First-principles data

[rigid-ion Morse (force field)] Mg2SiO4 (Fd-3m), -3% biaxial strain in the (001) plane: volume = 9.3 Å³/atom; vs experiment: unstrained Mg2SiO4 (Fd-3m): volume 9.36 Å³/atom (diffraction)
[MACE-MPA-0 (machine-learned potential)] niobium phosphide NbP (I4_1md), under an applied pressure of 2.5 GPa: volume = 15.4 Å³/atom
[r2SCAN] akimotoite (MgSiO3) (R-3), (0001) plane strained biaxially by +3%: volume = 9.2 Å³/atom; vs experiment: unstrained MgSiO3 (R-3): volume 8.75 Å³/atom (diffraction)
[PBE] Sn3Si4C5Ge2 (Cm), at 3 GPa: volume = 15.1 Å³/atom